compound	space group	functional	elastic constant C33 [GPa]	elastic constant C44 [GPa]	elastic constant C66 [GPa]	experimental value
Ru	-	BLYP	545	156	161	C33 624.2 GPa (hcp, single crystal, 298 K, adiabatic), C44 181 GPa (hcp, 300 K), C66 187.5 GPa (hcp, 300 K)
wolframite-type MgWO4	P2/c, monoclinic	vdW-DF3-opt2	281	76.2	46.2	-
Bi12TiO20	I23, cubic	rVV10	120	24.4	24.4	C44 25 GPa (295 K, piezoelectric resonance)
Re2P	Pnma, orthorhombic	B3LYP	462	199	179	-